DFT results

| formula | space group | functional | result | experiment |
|---|---|---|---|---|
| PbSiO3 (lead metasilicate) | No. 221 | revPBE | B0 181 GPa | PbSiO3 (P2/c): bulk modulus 52 GPa (synchrotron X-ray diffraction in a diamond anvil cell with helium) |
| Mo3 Re1 S6 Se2 | No. 156 | PBE+D3(BJ) | E_form -0.79 eV per atom | - |